C24H14N2O2S2 (P21/c): theory against experiment

Volume
- measured: 10.27 Å³/atom (100 K, diffraction)
- calculated, r2SCAN+D3(BJ): 10 Å³/atom
- calculated, HSE06+D3: 10.43 Å³/atom
- calculated, rVV10: 9.925 Å³/atom
- calculated, LDA: 9.381 Å³/atom